Relaxed structures from a DFT study of interstitial Co in CaF2 (Fm-3m)

They can include metastable forms and reference structures, such as a clean host or a free molecule. Learned potentials proposed many of the starting structures, and made any amorphous part.

A periodic cell (Ca20CoF40, charge +4, net moment 1 μB), relaxed in DD-RSH-CAM:
61
Lattice="-2.7192 5.4383 8.1575 8.1575 5.4383 2.7192 -8.1575 5.4383 -2.7192" pbc="T T T"
F -6.672 6.749 -1.558
Ca -5.316 5.416 -0.123
Ca -2.72 2.722 -0.019
Ca -2.719 8.161 -0.019
Ca -0.055 5.354 0.111
F -6.701 6.46 1.143
F -4.059 4.058 1.278
F -3.992 6.752 1.279
F 1.305 6.81 1.256
F -4.22 9.51 1.267
F 1.414 4.072 1.424
F -1.388 6.729 1.353
F -1.466 9.458 1.362
F -1.324 3.993 1.518
F -7.032 8.818 1.549
F 1.233 9.572 1.518
Ca 0.168 2.52 2.358
Ca -2.766 5.438 2.624
Ca 2.774 5.529 2.571
Ca -5.129 8.028 2.59
Ca -2.855 10.772 2.604
Ca -0.108 8.057 2.681
Co -8.157 8.158 2.699
Ca 8.036 5.466 2.803
F -7.346 9.267 3.771
F 1.286 6.457 4.025
F 4.072 6.777 3.978
F -4.274 9.519 4.043
F -1.47 9.544 4.033
F -4.186 6.774 4.086
F -1.5 6.752 4.074
F 1.366 9.117 4.062
F -3.882 12.242 4.077
F 6.741 6.731 4.199
F -9.618 9.855 4.254
F -0.811 12.488 4.346
F -1.079 3.862 4.661
Ca 0.16 10.467 5.234
Ca 2.827 8.087 5.386
Ca -2.825 8.233 5.453
Ca -5.301 10.988 5.516
Ca -3.026 13.734 5.532
Ca -0.16 5.851 5.604
F 1.082 12.455 6.175
F -6.741 9.589 6.637
F -1.123 12.937 6.568
F -4.098 6.825 6.841
F 1.471 6.774 6.805
F -1.366 7.2 6.776
F 4.186 9.548 6.753
F 1.5 9.567 6.764
F -1.287 9.86 6.812
F -6.691 12.302 6.757
F -4.072 9.544 6.861
F -3.936 12.251 6.853
Ca 0.108 8.263 8.157
Ca 2.765 10.883 8.214
Ca -0.169 13.801 8.48
F 1.324 12.328 9.32
F 1.387 9.592 9.485
F 3.99 9.57 9.56

A periodic cell (Ca20CoF40, charge +4, net moment 5 μB), relaxed in DD-RSH-CAM:
61
Lattice="-2.7192 5.4383 8.1575 8.1575 5.4383 2.7192 -8.1575 5.4383 -2.7192" pbc="T T T"
F -6.673 6.747 -1.567
Ca -5.32 5.432 -0.124
Ca -2.72 2.722 -0.019
Ca -2.719 8.161 -0.019
Ca -0.056 5.364 0.108
Ca -0.118 10.888 0.085
F -6.744 6.458 1.144
F -4.07 4.063 1.276
F -1.398 6.729 1.347
F -4.007 6.755 1.282
F 1.306 6.81 1.268
F -4.2 9.513 1.272
F 1.413 4.072 1.411
F -1.459 9.458 1.361
F -1.332 3.993 1.508
F -6.996 8.837 1.509
F 1.235 9.574 1.528
Ca 0.161 2.522 2.337
Ca -2.767 5.436 2.626
Ca 2.775 5.519 2.573
Ca -5.11 8.044 2.609
Ca -2.845 10.785 2.608
Ca -0.11 8.048 2.68
Co -8.156 8.157 2.698
F -7.289 9.294 3.796
F 1.29 6.438 4.019
F 4.072 6.778 3.977
F -4.262 9.526 4.047
F -1.476 9.534 4.027
F -4.175 6.775 4.093
F -1.503 6.758 4.069
F 1.354 9.091 4.073
F -3.893 12.234 4.074
F 6.74 6.728 4.181
F -9.575 9.859 4.253
F -0.87 12.462 4.321
F -1.111 3.903 4.63
Ca 0.155 10.447 5.235
Ca 2.836 8.086 5.391
Ca -2.835 8.234 5.449
Ca -5.311 10.976 5.512
Ca -3.045 13.718 5.513
Ca -0.154 5.871 5.603
F 1.115 12.415 6.207
F -1.158 12.918 6.608
F 4.176 9.547 6.746
F -6.741 9.593 6.656
F -4.088 6.82 6.844
F 1.476 6.784 6.811
F -1.354 7.225 6.766
F 1.503 9.562 6.77
F -1.291 9.879 6.818
F -3.956 12.247 6.847
F -6.698 12.301 6.759
F -4.072 9.543 6.862
Ca 0.111 8.271 8.158
Ca 2.767 10.885 8.212
Ca -0.161 13.799 8.501
F 1.332 12.328 9.329
F 1.397 9.592 9.491
F 4.005 9.567 9.557

A periodic cell (Ca20CoF40, charge +3, net moment 4 μB), relaxed in DD-RSH-CAM:
61
Lattice="-2.7192 5.4383 8.1575 8.1575 5.4383 2.7192 -8.1575 5.4383 -2.7192" pbc="T T T"
F -6.756 6.777 -1.337
Ca -5.389 5.406 -0.069
Ca -2.72 2.71 -0.021
Ca -0.054 5.403 0.038
Ca -2.719 8.172 -0.019
F -4.075 4.082 1.295
F -4.139 6.79 1.321
F -1.405 6.798 1.337
F 1.32 6.779 1.29
F -4.106 9.535 1.334
F -1.384 9.523 1.336
F 1.332 9.528 1.317
F -1.38 4.09 1.409
F 1.385 4.089 1.375
F -7.005 6.983 1.552
Ca 0.017 2.708 2.457
Ca -2.774 5.479 2.647
Ca 8.129 5.448 2.718
Ca 2.753 5.457 2.671
Co -8.149 8.151 2.69
Ca -5.199 8.168 2.71
Ca -0.054 8.156 2.656
Ca -2.743 10.865 2.664
F -7.039 9.318 3.833
F -9.387 9.382 3.922
F 1.359 6.798 4.015
F 4.083 6.795 4.032
F 1.368 9.529 4.014
F -4.036 12.234 4.036
F -4.116 6.794 4.085
F -1.412 6.778 4.053
F 6.793 6.784 4.084
F -4.132 9.544 4.099
F -1.409 9.512 4.058
F 1.211 3.904 4.215
F -1.186 12.396 4.211
F -1.127 3.879 4.293
Ca -0.006 5.724 5.426
Ca 2.768 8.157 5.367
Ca 0.003 10.589 5.417
Ca -2.952 13.613 5.413
Ca -2.767 8.162 5.473
Ca -5.381 10.921 5.476
F 1.199 12.397 6.612
F -1.139 12.453 6.55
F -6.779 9.535 6.711
F 4.131 9.543 6.74
F -4.083 6.794 6.803
F -1.361 6.82 6.824
F 1.412 6.777 6.789
F -4.084 9.521 6.826
F -1.368 9.547 6.829
F 1.408 9.511 6.781
F -6.751 12.241 6.785
F -4.011 12.229 6.801
Ca 0.054 8.161 8.185
Ca 2.743 10.866 8.172
Ca -0.021 13.599 8.372
F 1.382 9.528 9.502
F 4.096 9.533 9.503
F 1.362 12.23 9.464

A periodic cell (Ca20CoF40, charge +2, net moment 3 μB), relaxed in DD-RSH-CAM with forces of up to 0.13 eV/Å left:
61
Lattice="-2.7192 5.4383 8.1575 8.1575 5.4383 2.7192 -8.1575 5.4383 -2.7192" pbc="T T T"
F -6.773 6.788 -1.36
Ca -2.719 2.722 -0.02
Ca -5.416 5.434 -0.026
Ca -2.719 8.16 -0.019
F -4.072 4.083 1.327
F -4.096 6.791 1.337
F -1.373 6.799 1.334
F 1.335 6.788 1.32
F -4.096 9.53 1.336
F -1.373 9.521 1.334
F 1.335 9.532 1.321
F -1.363 4.091 1.359
F 1.385 4.093 1.361
F -6.912 6.917 1.461
Ca 0.01 2.721 2.505
Ca -2.727 5.448 2.677
Ca 2.741 5.448 2.692
Co -8.158 8.16 2.7
Ca -5.243 8.16 2.709
Ca -0.035 8.159 2.677
Ca -2.726 10.873 2.677
F -9.402 9.403 3.939
F -6.921 9.403 3.944
F 1.366 6.794 4.03
F 4.085 6.799 4.046
F 1.365 9.524 4.03
F -4.058 12.226 4.035
F -4.1 6.788 4.084
F -1.39 6.794 4.053
F 6.795 6.79 4.077
F -4.099 9.532 4.084
F -1.39 9.524 4.053
F -1.235 3.961 4.178
F 1.245 3.962 4.182
F -1.237 12.355 4.175
Ca 0 5.653 5.42
Ca 2.743 8.161 5.383
Ca 0.001 10.666 5.418
Ca -5.431 10.885 5.441
Ca -2.914 13.598 5.41
Ca -2.743 8.159 5.455
F -1.245 12.358 6.656
F 1.235 12.359 6.661
F -4.085 6.799 6.792
F -1.365 6.796 6.808
F 1.39 6.795 6.785
F -6.794 9.53 6.761
F -4.084 9.521 6.792
F -1.366 9.526 6.808
F 1.39 9.526 6.785
F 4.1 9.532 6.754
F -6.785 12.237 6.785
F -4.061 12.228 6.782
Ca -2.741 10.872 8.146
Ca 0.036 8.161 8.161
Ca 2.728 10.872 8.161
Ca -0.009 13.599 8.334
F 1.373 9.521 9.504
F 4.096 9.529 9.501
F 1.364 12.228 9.479
Ca 5.417 10.885 10.864

A periodic cell (Ca20CoF40, charge +1, net moment 2 μB), relaxed in DD-RSH-CAM with forces of up to 0.10 eV/Å left:
61
Lattice="-2.7192 5.4383 8.1575 8.1575 5.4383 2.7192 -8.1575 5.4383 -2.7192" pbc="T T T"
F -6.786 6.79 -1.419
Ca -2.722 2.718 -0.018
Ca -5.417 5.427 -0.027
Ca -2.723 8.157 -0.02
F -4.069 4.07 1.332
F 1.365 4.086 1.34
F -6.738 6.723 1.292
F -4.032 6.781 1.343
F -1.355 6.788 1.337
F 1.347 6.789 1.341
F -4.084 9.518 1.34
F -1.374 9.515 1.341
F -1.349 4.075 1.358
F 1.342 9.523 1.38
Ca 0.031 2.69 2.571
Ca -2.707 5.422 2.7
Ca 2.718 5.425 2.701
Ca -5.314 8.122 2.678
Ca -0.023 8.143 2.687
Co -8.161 8.157 2.7
Ca -2.721 10.879 2.695
F 4.075 6.785 4.047
F -6.929 9.463 4.005
F 1.307 3.941 4.111
F 1.351 6.747 4.056
F -4.085 6.788 4.072
F -1.386 6.804 4.058
F 6.783 6.792 4.072
F 1.362 9.443 4.06
F -4.115 9.521 4.061
F -1.386 9.516 4.052
F -9.584 9.59 4.108
F -4.049 12.231 4.058
F -1.234 12.289 4.114
F -1.309 4.032 4.171
Ca 2.744 8.141 5.401
Ca -2.749 8.173 5.438
Ca 0.03 10.741 5.388
Ca -5.443 10.874 5.424
Ca -2.851 13.629 5.44
Ca -0.036 5.573 5.45
F 1.302 12.282 6.667
F -1.314 12.372 6.727
F -4.095 6.806 6.786
F 1.379 6.797 6.786
F -1.368 6.87 6.778
F -6.789 9.52 6.766
F -4.082 9.528 6.791
F 1.379 9.509 6.78
F 4.079 9.526 6.767
F -1.357 9.566 6.782
F -6.79 12.236 6.778
F -4.08 12.234 6.779
Ca -2.724 10.888 8.137
Ca 2.7 10.89 8.138
Ca 0.017 8.171 8.152
Ca -0.038 13.623 8.266
F 1.348 9.526 9.501
F 4.026 9.532 9.495
F 1.342 12.239 9.48
Ca 5.41 10.888 10.865

A periodic cell (Ca20CoF40, net moment 3 μB), relaxed in DD-RSH-CAM:
61
Lattice="-2.7192 5.4383 8.1575 8.1575 5.4383 2.7192 -8.1575 5.4383 -2.7192" pbc="T T T"
F -4.073 4.069 -1.353
F -6.803 6.798 -1.421
Ca -2.723 2.718 -0.019
Ca -5.416 5.417 -0.033
Ca -2.722 8.157 -0.019
F -6.701 6.696 1.249
F -4.075 4.074 1.345
F -1.361 4.074 1.321
F 1.354 4.082 1.305
F -4.037 6.797 1.339
F -1.352 6.797 1.338
F -4.047 9.511 1.339
F -1.357 9.517 1.34
F 1.359 6.793 1.376
F 4.073 6.801 1.36
F 1.358 9.516 1.383
Ca 0.011 2.709 2.601
Ca -2.72 5.44 2.691
Ca 2.728 5.439 2.698
Ca 8.129 5.458 2.714
Ca -5.342 8.146 2.693
Co -8.16 8.157 2.699
Ca -0.007 8.151 2.696
Ca -2.722 10.871 2.691
F -1.429 4.144 4.025
F 1.432 4.095 3.984
F 6.785 6.806 4.033
F -1.393 12.168 3.989
F -4.049 6.795 4.058
F -1.358 6.824 4.058
F 1.356 6.797 4.071
F 4.077 6.793 4.061
F -4.064 9.518 4.055
F -1.36 9.488 4.055
F 1.36 9.466 4.071
F -6.771 9.584 4.129
F -4.099 12.234 4.064
F -9.62 9.618 4.151
Ca -0.014 5.537 5.433
Ca 2.725 8.148 5.413
Ca -2.732 8.165 5.425
Ca 0.008 10.777 5.405
Ca -5.442 10.882 5.428
Ca -2.821 13.605 5.426
F -4.089 6.801 6.774
F -1.367 6.848 6.767
F 1.354 6.825 6.783
F -4.084 9.52 6.776
F -1.362 9.516 6.767
F 1.352 9.49 6.78
F 4.043 9.518 6.78
F -6.806 12.235 6.78
F -4.117 12.241 6.78
F 1.423 12.169 6.813
F -1.439 12.218 6.854
Ca 0.001 8.162 8.141
Ca -2.734 10.874 8.14
Ca 2.714 10.873 8.147
Ca -0.017 13.604 8.237
F 1.346 9.516 9.5
F 4.03 9.516 9.5

A periodic cell (Ca20CoF40, charge -1, net moment 2 μB), relaxed in DD-RSH-CAM with forces of up to 0.10 eV/Å left:
61
Lattice="-2.7192 5.4383 8.1575 8.1575 5.4383 2.7192 -8.1575 5.4383 -2.7192" pbc="T T T"
F -6.905 6.658 -1.427
F -4.26 6.824 -1.309
Ca -2.737 2.651 -0.065
Ca -5.438 5.408 0.005
Ca -3.097 8.297 0.138
F 0.162 8.252 0.081
F -4.074 4.048 1.323
F -1.327 4.05 1.304
F -6.865 6.748 1.327
F -1.575 9.612 1.346
F 1.408 3.835 1.35
F 3.961 4.119 1.374
F 1.276 6.499 1.414
F -4.258 6.806 1.409
F -1.666 6.947 1.437
F 1.5 9.519 1.492
F -4.276 9.571 1.473
Ca -0.061 8.119 2.503
Ca -2.751 5.417 2.643
Ca -0.026 2.605 2.658
Ca 2.656 5.427 2.738
Ca -2.77 10.871 2.736
Ca -5.551 8.11 2.775
F -9.484 9.49 3.82
F -1.371 4.045 3.905
F -4.106 12.238 3.915
F 1.29 4.019 4.038
F -1.357 6.722 4.027
F 1.329 6.785 4.046
F 4.036 6.782 3.996
F -1.373 9.453 4
F -1.372 12.183 4.046
F -4.104 6.741 4.056
F 6.726 6.79 4.064
F -6.871 9.435 4.062
F -4.11 9.45 4.088
F 1.363 9.472 4.08
Ca -2.694 13.633 5.222
Ca -0.003 5.405 5.353
Ca -2.717 8.009 5.359
Ca 2.687 8.118 5.379
Ca -5.444 10.792 5.419
Ca 0.016 10.76 5.373
F -1.267 9.283 6.693
F 4.054 9.515 6.706
F -4.116 6.621 6.772
F -1.386 6.664 6.753
F 1.351 6.697 6.759
F -3.97 9.198 6.787
F 1.363 9.411 6.801
F -6.747 9.496 6.773
F -1.194 11.967 6.784
F 1.368 12.145 6.758
Co -3.881 12.504 7.312
Ca -0.005 7.98 8.105
Ca -2.514 10.476 8.088
Ca 2.657 10.822 8.133
Ca -0.208 13.511 8.126
Ca -2.761 16.067 8.093
F 3.923 9.455 9.429
F 1.266 12.229 9.461

A periodic cell (Ca20CoF40, charge -3, net moment 2 μB), relaxed in DD-RSH-CAM with forces of up to 0.11 eV/Å left:
61
Lattice="-2.7192 5.4383 8.1575 8.1575 5.4383 2.7192 -8.1575 5.4383 -2.7192" pbc="T T T"
Ca -7.949 5.616 -2.596
F -7.549 5.992 -0.312
Ca -5.478 5.107 -0.181
Co -4.789 7.659 -0.136
Ca -2.601 2.807 -0.006
Ca -2.17 8.088 0.154
F 0.864 3.262 0.738
F 1.714 6.385 1.038
F -4.056 4.071 1.315
F -0.831 6.762 1.315
F 1.427 9.044 1.337
F -1.185 9.69 1.339
F -1.407 4.216 1.388
F 4.278 6.893 1.443
F -4.127 9.781 1.395
F -7.467 7.768 2.157
F -2.836 7.845 2.344
Ca -2.692 5.593 2.669
Ca 2.849 5.601 2.73
Ca -2.674 10.913 2.684
Ca 0.026 2.737 2.785
Ca -5.282 8.194 2.767
Ca -0.052 8.256 2.816
F 1.076 4.61 3.624
F 1.523 7.071 3.907
F 6.751 6.92 4.017
F -6.706 9.58 4.004
F -1.512 12.266 4.015
F -1.456 4.148 4.079
F -1.23 6.793 4.089
F 4.165 6.914 4.126
F -9.496 9.54 4.072
F -4.052 9.631 4.139
F -1.342 9.6 4.053
F 1.366 9.581 4.115
F -4.122 12.307 4.099
F -4.063 6.769 4.219
Ca -2.686 8.199 5.341
Ca 0.107 11.068 5.315
Ca -0.005 5.392 5.418
Ca 2.793 8.233 5.414
Ca -2.668 13.637 5.395
Ca -5.46 10.978 5.478
F -8.465 11.403 5.902
F 1.409 6.805 6.604
F -1.364 6.9 6.602
F -1.219 9.624 6.58
F -6.689 9.428 6.669
F -3.996 9.513 6.746
F 1.462 9.525 6.687
F -1.269 12.289 6.678
F -3.963 6.811 6.833
F 4.12 9.566 6.777
F -3.826 12.204 6.764
F 1.505 12.158 6.935
Ca 0.083 8.164 7.923
Ca 0.109 13.519 8.026
Ca -2.569 10.729 8.064
Ca 2.767 10.85 8.211
F 1 9.856 9.197
F 4.134 9.531 9.527

A periodic cell (Ca20CoF40, charge +5, net moment 2 μB), relaxed in DD-RSH-CAM with forces of up to 0.15 eV/Å left:
61
Lattice="-2.7192 5.4383 8.1575 8.1575 5.4383 2.7192 -8.1575 5.4383 -2.7192" pbc="T T T"
F -4.055 6.831 -1.293
F -6.801 6.756 -1.228
Ca -2.747 2.756 -0.058
Ca -5.412 5.413 -0.06
Ca -2.699 8.185 0.006
Ca -0.14 5.308 0.108
Ca -0.074 10.85 0.106
F 1.315 6.723 1.178
F -4.123 4.164 1.284
F 1.301 9.477 1.276
F -4.16 9.626 1.286
F -1.466 6.775 1.357
F -4.24 6.861 1.373
F -1.427 9.528 1.407
F -1.449 4.08 1.471
F 1.346 4.076 1.519
F -7.443 6.955 1.671
F -7.041 9.212 1.787
Ca -0.073 2.653 2.432
Ca -2.84 11.057 2.458
Ca 2.816 5.514 2.573
Ca -0.04 8.029 2.58
Ca -2.844 5.515 2.656
Co -8.071 8.174 2.735
Ca -4.974 8.342 2.824
F -8.616 9.393 3.842
F -6.057 10.03 3.788
F 1.423 6.809 3.93
F 4.029 6.93 3.909
F -6.876 7.607 3.85
F 1.187 9.533 3.943
F -4.265 12.178 3.93
F 6.759 6.837 4.005
F -1.588 9.096 4.072
F -3.385 9.527 4.139
F -1.647 11.819 4.112
F -1.339 6.497 4.156
F -4.106 6.83 4.169
F -1.135 3.362 4.386
Ca 2.712 8.299 5.329
Ca -0.245 10.477 5.33
Ca -3.051 13.363 5.267
Ca 0.309 5.87 5.56
Ca -5.431 11.005 5.591
Ca -2.698 7.851 5.696
F -0.987 12.566 6.368
F 4.177 9.499 6.734
F -6.812 9.562 6.74
F 1.389 9.903 6.707
F -4.098 9.444 6.779
F -4.097 6.668 6.892
F 1.376 7.222 6.86
F -1.423 9.45 6.907
F -3.965 12.162 6.856
F -1.291 6.638 6.972
Ca 2.856 10.764 8.214
Ca 0.018 8.211 8.308
Ca 0.007 13.591 8.478
F 1.42 12.211 9.36
F 4.297 9.405 9.5
F 1.454 9.521 9.499

A periodic cell (Ca20CoF40, charge +5, net moment 6 μB), relaxed in DD-RSH-CAM:
61
Lattice="-2.7192 5.4383 8.1575 8.1575 5.4383 2.7192 -8.1575 5.4383 -2.7192" pbc="T T T"
F -4.069 6.825 -1.299
F -6.805 6.759 -1.234
Ca -2.753 2.756 -0.062
Ca -5.42 5.415 -0.047
Ca -2.703 8.17 -0.004
Ca -0.138 5.307 0.088
Ca -0.062 10.841 0.099
F 1.301 6.717 1.194
F -4.123 4.159 1.289
F 1.3 9.476 1.291
F -4.133 9.617 1.285
F -1.461 6.766 1.352
F -4.232 6.857 1.379
F -1.422 9.522 1.396
F -1.448 4.073 1.458
F 1.339 4.074 1.507
F -7.372 6.918 1.665
F -7.024 9.238 1.728
Ca -0.079 2.652 2.423
Ca -2.823 11.051 2.46
Ca 2.805 5.499 2.593
Ca -0.049 8.029 2.584
Ca -2.839 5.505 2.66
Co -8.062 8.175 2.735
Ca -4.956 8.337 2.826
F -6.054 10.029 3.77
F 1.422 6.809 3.933
F 4.035 6.922 3.923
F -6.844 7.614 3.912
F -8.599 9.423 3.905
F -4.253 12.161 3.932
F 6.761 6.833 3.99
F 1.191 9.515 3.951
F -1.612 9.128 4.057
F -3.402 9.531 4.14
F -1.596 11.873 4.08
F -1.329 6.523 4.151
F -4.092 6.825 4.171
F -1.174 3.415 4.384
Ca 2.72 8.295 5.33
Ca -0.246 10.465 5.323
Ca -3.07 13.368 5.269
Ca 0.301 5.877 5.56
Ca -5.449 11.001 5.584
Ca -2.702 7.861 5.698
F -1.022 12.537 6.381
F 4.158 9.498 6.736
F -6.815 9.563 6.75
F 1.379 9.918 6.703
F -4.103 9.439 6.767
F -3.978 12.157 6.846
F -4.097 6.667 6.888
F 1.373 7.229 6.853
F -1.423 9.444 6.892
F -1.295 6.649 6.965
Ca 2.84 10.768 8.211
Ca 0.012 8.211 8.307
Ca 0.006 13.582 8.513
F 1.413 12.2 9.389
F 4.289 9.408 9.5
F 1.446 9.517 9.5

A periodic cell (Ca20CoF40, charge +3), relaxed in DD-RSH-CAM with forces of up to 0.13 eV/Å left:
61
Lattice="-2.7192 5.4383 8.1575 8.1575 5.4383 2.7192 -8.1575 5.4383 -2.7192" pbc="T T T"
F -6.706 6.767 -1.531
Ca -5.322 5.405 -0.116
Ca -2.721 2.725 -0.018
Ca -2.718 8.159 -0.02
Ca -0.045 5.381 0.079
F -6.659 6.477 1.154
F -4.056 4.056 1.293
F -3.978 6.753 1.297
F 1.321 6.804 1.277
F -4.181 9.508 1.286
F 1.4 4.077 1.402
F -1.368 6.744 1.353
F -1.443 9.471 1.358
F -1.326 4.013 1.482
F -6.993 8.872 1.521
F 1.267 9.554 1.493
Ca 0.141 2.548 2.433
Ca 2.761 5.503 2.603
Ca -5.191 8.027 2.593
Ca -2.825 10.793 2.629
Ca -2.742 5.434 2.65
Ca -0.08 8.074 2.697
Co -8.158 8.161 2.7
Ca 8.045 5.474 2.792
F -7.322 9.311 3.814
F 1.302 6.51 4.034
F 4.069 6.777 3.996
F -4.246 9.516 4.045
F -1.455 9.543 4.034
F -4.16 6.778 4.085
F -1.475 6.766 4.067
F 1.364 9.178 4.07
F -3.911 12.244 4.076
F 6.74 6.751 4.172
F -9.659 9.84 4.244
F -0.835 12.445 4.305
F -1.121 3.893 4.604
Ca 0.149 10.546 5.253
Ca 2.796 8.096 5.393
Ca -2.796 8.224 5.445
Ca -5.333 10.968 5.492
Ca -2.965 13.735 5.528
Ca -0.149 5.771 5.585
F 1.123 12.426 6.232
F -1.162 12.883 6.598
F -6.739 9.568 6.662
F -4.103 6.827 6.827
F 1.456 6.776 6.803
F -1.365 7.14 6.769
F -4.068 9.542 6.842
F 4.161 9.543 6.753
F 1.475 9.555 6.772
F -1.303 9.808 6.805
F -6.715 12.289 6.761
F -3.974 12.251 6.832
Ca 0.082 8.243 8.139
Ca 2.743 10.885 8.186
Ca -0.142 13.774 8.406
F 1.327 12.306 9.355
F 1.367 9.578 9.486
F 3.975 9.568 9.542

A periodic cell (Ca20CoF40, charge +3, net moment 4 μB), relaxed in DD-RSH-CAM:
61
Lattice="-2.7192 5.4383 8.1575 8.1575 5.4383 2.7192 -8.1575 5.4383 -2.7192" pbc="T T T"
F -6.715 6.763 -1.51
Ca -5.348 5.418 -0.08
Ca -2.72 2.722 -0.019
Ca -2.719 8.16 -0.019
Ca -0.044 5.392 0.067
F -6.709 6.538 1.206
F -4.058 4.06 1.301
F -1.373 6.746 1.349
F -3.99 6.755 1.312
F 1.326 6.801 1.285
F -4.163 9.511 1.298
F -1.427 9.477 1.347
F 1.393 4.081 1.395
F -1.334 4.02 1.456
F -6.969 8.952 1.501
F 1.276 9.558 1.471
Ca 0.115 2.568 2.41
Ca 2.763 5.49 2.614
Ca -5.163 8.046 2.627
Ca -2.802 10.806 2.634
Ca -2.733 5.428 2.665
Ca -0.077 8.085 2.681
Co -8.157 8.16 2.7
Ca 8.069 5.463 2.76
F -7.214 9.344 3.853
F 1.315 6.547 4.036
F 4.074 6.775 3.999
F -1.441 9.534 4.033
F 6.751 6.748 4.14
F -4.13 6.779 4.092
F -1.457 6.787 4.067
F 1.369 9.219 4.055
F -4.217 9.522 4.055
F -3.94 12.237 4.065
F -9.608 9.781 4.193
F -0.944 12.413 4.266
F -1.17 3.933 4.492
Ca 0.135 10.542 5.274
Ca 2.795 8.096 5.383
Ca -2.795 8.224 5.454
Ca -5.355 10.954 5.486
Ca -2.993 13.713 5.493
Ca -0.135 5.776 5.564
F 1.171 12.387 6.345
F -1.187 12.805 6.618
F 4.131 9.542 6.747
F -6.75 9.572 6.697
F -4.099 6.822 6.818
F 1.441 6.786 6.804
F -1.369 7.1 6.783
F -4.074 9.544 6.84
F 1.457 9.533 6.772
F -1.315 9.772 6.802
F -3.993 12.248 6.821
F -6.73 12.281 6.772
Ca 0.078 8.235 8.157
Ca 2.733 10.892 8.172
Ca -0.115 13.752 8.428
F 1.334 12.3 9.381
F 1.373 9.575 9.49
F 3.989 9.566 9.526

A periodic cell (Ca20CoF40, charge +3, net moment 2 μB), relaxed in DD-RSH-CAM with forces of up to 0.13 eV/Å left:
61
Lattice="-2.7192 5.4383 8.1575 8.1575 5.4383 2.7192 -8.1575 5.4383 -2.7192" pbc="T T T"
F -6.744 6.754 -1.353
F -4.002 6.835 -1.32
Ca -2.779 2.717 -0.039
Ca -5.406 5.401 -0.013
Ca -2.732 8.2 0.038
Ca -0.086 5.421 0.087
F 1.313 6.801 1.243
F -4.088 4.063 1.309
F 1.376 4.108 1.337
F 4.024 6.852 1.346
F -6.974 9.023 1.292
F -1.415 4.101 1.411
F 4.068 4.119 1.382
F -4.076 6.775 1.356
F -1.403 6.8 1.386
F -4.151 9.519 1.384
F -1.4 9.515 1.391
F 1.33 9.514 1.44
F -6.786 6.702 1.603
Ca -0.006 2.69 2.28
Co -8.053 8.029 2.418
Ca -2.767 5.473 2.688
Ca 2.743 5.469 2.667
Ca -0.048 8.129 2.71
Ca -2.768 10.85 2.683
Ca 8.092 5.439 2.752
Ca -5.176 8.078 2.765
F -7.227 9.118 3.602
F 6.719 6.778 4.047
F -0.949 12.426 4.021
F 1.315 6.632 4.055
F -4.04 6.804 4.127
F -1.417 6.795 4.097
F 4.054 6.774 4.065
F 1.381 9.372 4.086
F -4.202 9.561 4.129
F -1.413 9.558 4.101
F -3.93 12.28 4.116
F -9.609 9.663 4.192
F -1.16 3.918 4.406
Ca 2.776 8.092 5.412
Ca -0.132 5.703 5.541
Ca -2.766 8.214 5.504
Ca 0.11 10.533 5.468
Ca -2.931 13.775 5.508
Ca -5.312 10.99 5.554
F -0.988 12.681 6.337
F -6.792 9.581 6.641
F 1.354 12.189 6.749
F 1.431 6.657 6.838
F -4.103 6.838 6.812
F 1.428 9.384 6.834
F 4.112 9.567 6.763
F -1.37 6.983 6.859
F -4.093 9.555 6.87
F -1.38 9.691 6.855
F -3.932 12.297 6.856
Ca 0.079 8.158 8.22
Ca 2.693 10.925 8.18
Ca -0.066 13.666 8.311
F 3.988 9.58 9.549

A periodic cell (Ca20CoF40, charge +3, net moment 4 μB), relaxed in DD-RSH-CAM:
61
Lattice="-2.7192 5.4383 8.1575 8.1575 5.4383 2.7192 -8.1575 5.4383 -2.7192" pbc="T T T"
F -6.767 6.794 -1.328
F -4.021 6.85 -1.332
Ca -2.793 2.737 -0.041
Ca -5.419 5.42 -0.032
Ca -2.725 8.226 0.012
Ca -0.083 5.431 0.073
F -4.113 4.095 1.305
F 1.352 4.132 1.344
F -4.086 6.827 1.323
F 1.3 6.815 1.257
F -6.801 8.97 1.305
F -1.433 4.131 1.437
F 4.052 4.137 1.365
F -1.416 6.814 1.366
F -1.377 9.538 1.388
F 1.316 9.544 1.438
F -4.072 9.582 1.367
F -6.762 6.624 1.609
Ca -0.021 2.735 2.346
Co -7.933 7.879 2.493
Ca -2.817 5.511 2.644
Ca 2.74 5.477 2.67
Ca -0.056 8.097 2.692
Ca -5.112 8.188 2.722
Ca -2.717 10.891 2.7
Ca 8.083 5.474 2.764
F -7.211 9.2 3.652
F -0.921 12.226 4.042
F 1.304 6.604 4.062
F -1.448 6.692 4.094
F -4.099 6.83 4.109
F 4.058 6.803 4.055
F 6.722 6.826 4.053
F 1.368 9.319 4.072
F -1.435 9.44 4.086
F -4.171 9.6 4.139
F -3.919 12.301 4.112
F -9.644 9.672 4.179
F -0.978 3.727 4.456
Ca 2.79 8.094 5.424
Ca 0.043 10.44 5.412
Ca -2.793 8.183 5.512
Ca -5.323 11.012 5.548
Ca -2.905 13.774 5.537
Ca -0.125 5.665 5.56
F -1.077 12.623 6.421
F 1.271 12.296 6.649
F -6.797 9.598 6.651
F 1.424 6.699 6.832
F -4.128 6.838 6.81
F 1.427 9.431 6.822
F 4.164 9.585 6.767
F -1.38 6.963 6.865
F -4.104 9.562 6.869
F -1.394 9.634 6.854
F -3.959 12.307 6.858
Ca 0.055 8.171 8.23
Ca 2.69 10.924 8.171
Ca -0.101 13.7 8.321
F 3.974 9.599 9.539
F 1.299 12.302 9.46
